PBEsol+D3(BJ) run on C10H16N2O3Te4 (#15) finished: electron effective mass = 4.08 m_e
GGA-PBEsol run on RhCoCl6 (#148), under 12 GPa finished: net magnetization = 0.00 μB/atom
DFT-LDA run on VTiB2 (#26) finished: near-Fermi-level density of states (DOS, window half-width ≈ 0.2 eV) = 0.439 states/eV per atom
r²SCAN+rVV10 run on WSn2S4Se2 (P-1), P-1 order finished: V/N = 23.2 Å3/atom
TM run on SnCs2F2Br2Cl2 (#69) finished: calculated energy band gap = 3.15 eV
MS-B86bl run on IrTi5 (#12) (remark: doubtful: it includes the strain energy of another functional's geometry) finished: formation energy per atom = -0.35 eV/atom
BEEF-vdW run on Cu2La2O5 (#84) finished: V/N = 14.1 Å3/atom [measured: Cu2La2O5 (Pbam): volume 12.52 Å³/atom (296 K, diffraction)]
HSE06+BSE run on C5H12O4 (I-4), at 2 GPa finished: EB of the lowest-lying direct exciton = 1.261 eV, optical gap (lowest bright exciton) = 5.788 eV, refractive index n at 589 nm with electron-hole interaction = 1.661
PET-OMat-S (machine-learned potential) run on Cu4Y3As4 (#71) finished: formation energy per atom = -0.74 eV/atom
r²SCAN run on PbKBr3 (#167) finished: calculated minimum direct energy gap = 2.667 eV
MACE-MPA-0 (machine-learned potential) run on WNb2TaC4 (#160), R3m ordered phase, 20% dissimilar pairs finished: V/N = 11.1 Å3/atom
WC run on ordered AlAs0.5Sb0.5 (#39) finished: calculated energy band gap = 1.01 eV